compound & space group & case & functional & remark & result & observed \\
\hline
SiTiZr (100) surface & P4/nmm, #129 & 9.4 Å thick film & WC & - & N(E) within ~0.2 eV of E$_{F}$ 1.154 states/eV per atom & - \\
RhPt2Ni2Al5 & P4/mmm & (110) surface, 8.3 Å film & HSE & - & N(E) within ~0.2 eV of E$_{F}$ 0.284 states/eV per atom & - \\
BiCY$_{3}$ & P4/mbm, #127 & - & HSE & - & N(E) within ~0.2 eV of E$_{F}$ 0.520 states/eV per atom & - \\
SrB4O7 & Pmn21 & Ge substituting for B (site 2 of 2), 1 in 16 & HSE & - & computed maximum bandgap in the neighbourhood of the Fermi energy 3.604 eV; computed E$_{gap}$ (HOMO-LUMO) 2.361 eV; total magnetic moment per cell 1 μ_B; maximum local spin moment 0.171 μ_B & undoped SrB4O7 (orthorhombic Pmn21): optical gap = 10.33 eV (optical absorption edge) \\
HgMgTe$_{4}$Zn$_{2}$ & P3m1, #156 & - & r²SCAN & - & V/N 31.5 A^3/atom & - \\
barium indate (Ba$_{2}$In$_{2}$O$_{5}$) & Ima2, #46 & Cd atom occupying an In lattice site ($\mathrm{Cd_{In}}$) (6-fold site), 1 in every 8 substituted & vdW-DF-C09 & doubtful: it includes the strain energy of another functional's geometry & energy of substitution 2.31 eV & - \\
MgMo$_{3}$S$_{4}$ & P-1, #2 & Sb atom occupying a S lattice site ($\mathrm{Sb_{S}}$) (site 3 of 4), 1 in every 16 substituted & HSE & - & computed maximum bandgap in the neighbourhood of the Fermi energy 1.432 eV; computed E$_{gap}$ (HOMO-LUMO) 0.000 eV & - \\
Co$_{5}$Fe$_{2}$Ni$_{4}$Pd & C2/m, #12 & - & GGA-PBEsol & - & net magnetic moment μ 1.37 μB/atom & - \\
PdRh$_{2}$Zn$_{3}$ & P4/mmm, #123 & - & optB88-vdW & - & N(E) within ~0.4 eV of E$_{F}$ 0.527 states/eV per atom & - \\
InSbSe$_{3}$ & - & 2D sheet & r²SCAN & doubtful & IP 5.50 eV & - \\
Au$_{5}$Sb$_{2}$Sn$_{2}$ (010) surface & C2/m, #12 & 4.4 Å thick film & GGA-PBEsol & doubtful: the cells may differ in a second way, such as a distortion that only some of them made, so their differences needn't come from the stated change & E$_{vac}$ − E$_{F}$ 4.62 eV & - \\
C$_{3}$GeHf$_{4}$ & P6$_{3}$/mmc, #194 & neutral missing Hf atom ($\mathrm{v_{Hf}}$) (6-fold site), 48-site supercell, all Δμ = 0 relative to the elemental phases & WC & doubtful: it includes the strain energy of another functional's geometry & defect formation enthalpy ΔH$_{f}$ 8.49 eV & - \\
Ga$_{2}$Ge$_{4}$Ir$_{4}$Sr & - & film, in (001) orientation,, with a thickness of about 9 Å, orientation given in the ordered crystal's own axes & optB88-vdW & - & E$_{vac}$ − E$_{F}$ 4.99 eV & - \\
BaLu$_{2}$O$_{5}$Sr$_{2}$Te & I4mm, #107 & - & MACE-MPA-0 (machine-learned potential) & - & V/N 19.7 A^3/atom & - \\
Fe$_{4}$Mn (0001) surface & R-3m, #166 & 12.1 Å thick film & HSE & - & N(E) within ~0.2 eV of E$_{F}$ 0.300 states/eV per atom; spin polarization around the Fermi energy -40.26 %; maximum local spin moment 3.544 μ_B & - \\
fluorite-type CoSi2 & Fm-3m & Cr substituting for Co, 1 in 8 & GGA-PBEsol & - & energy of substitution 2.21 eV & - \\
tungsten diarsenide (WAs$_{2}$) & C2/m, #12 & Ge atom occupying an As lattice site ($\mathrm{Ge_{As}}$) (6-fold site), 1 in every 24 substituted & PET-OMAD-S (machine-learned potential) & - & energy of substitution -0.15 eV & - \\
HfTi2O & Cmmm & (100) surface, 9.2 Å film & r²SCAN & - & E$_{vac}$ − E$_{F}$ 4.04 eV & - \\
Ga7N2P3As2 & P1 & neutral Ga vacancy (site 6 of 7), 28-atom cell & r²SCAN & doubtful: the moment doesn't fit the electron count, so bands are partly filled on this k-mesh & computed E$_{gap}$ (HOMO-LUMO) 0.000 eV & - \\
AlBa$_{3}$N$_{3}$ & P6$_{3}$/m, #176 & - & GGA-PBEsol & - & E$_{form}$ -0.78 eV atom⁻¹ & - \\
BaF$_{6}$Mo & R-3, #148 & - & r²SCAN & - & N(E) within ~0.4 eV of E$_{F}$ 0.462 states/eV per atom; spin polarization around the Fermi energy 100 %; maximum local spin moment 1.295 μ_B & - \\
Pt5NiGeSi2 & Amm2 & (010) surface, 11.5 Å film & r2SCAN+rVV10 & - & N(E) within ~0.2 eV of E$_{F}$ 0.245 states/eV per atom & - \\
Cu$_{4}$NiPd & P4/mmm, #123 & - & GGA-PBEsol & - & V/N 11.7 A^3/atom & - \\
Al$_{7}$Cr & Fm-3m, #225 & neutral antisite Al on the Cr sublattice ($\mathrm{Al_{Cr}}$), 32 atoms per supercell & HISS & - & N(E) within ~0.4 eV of E$_{F}$ 0.288 states/eV per atom; spin polarization around the Fermi energy -5.07 %; total magnetic moment per cell 12.48 μ_B; maximum local spin moment 3.854 μ_B & - \\
Al$_{3}$Pt$_{2}$ & P-3m1, #164 & Si atom occupying a Pt lattice site ($\mathrm{Si_{Pt}}$), 1 in every 18 substituted & GGA-PBEsol & - & N(E) within ~0.4 eV of E$_{F}$ 0.180 states/eV per atom & - \\
CuPt$_{2}$W (110) surface & P4/mmm, #123 & 3.9 Å thick film & r²SCAN & - & mean nearest-neighbour distance 2.603 Å; film thickness (nucleus to nucleus) 2.015 Å; closest atom–atom distance 2.563 Å & - \\
Ag$_{2}$In$_{3}$ (100) surface & P4/mbm, #127 & 3.7 Å thick film & r²SCAN & - & E$_{surf}$ 0.61 J m⁻² & - \\
Na$_{2}$O$_{2}$Zn & P2$_{1}$/c, #14 & K atom occupying a Na lattice site ($\mathrm{K_{Na}}$) (site 1 of 2), 1 in every 16 substituted & r²SCAN & - & computed maximum bandgap in the neighbourhood of the Fermi energy 2.055 eV; computed E$_{gap}$ (HOMO-LUMO) 2.055 eV & - \\
SrLaGe4 & I-4m2 & (100) surface, 11.2 Å film & HSE & - & N(E) within ~0.2 eV of E$_{F}$ 0.371 states/eV per atom & - \\
TiWMoAl$_{9}$ & Fmm2, #42 & neutral Al-site vacancy (V$_{Al}$) (next to 8 Al, 1 Mo, 1 Ti and 2 W), 36 atoms per supercell, pure elements as reference & PET-MAD-S 1.6 (machine-learned potential) & - & defect formation enthalpy ΔH$_{f}$ 1.46 eV & - \\
rock-salt tin selenide (110) surface & Fm-3m, #225 & 8.4 Å thick film & GGA-PBEsol & - & IP 4.56 eV & SnSe (orthorhombic (GeS-type, Pnma)): ionisation energy = 4.92 eV ((100) face, XPS secondary cut-off) \\
AlGa$_{3}$La (100) surface & I4mm, #107 & 4.5 Å thick film & HSEsol & - & computed band-gap energy 0.00 eV & - \\